Benchmark for Sr5(BO3)3Br (C2221)

Volume
- calculated, DFT-r2SCAN: 14.97 Å³/atom
- calculated, PBE0: 15 Å³/atom
- measured: 14.71 Å³/atom (diffraction)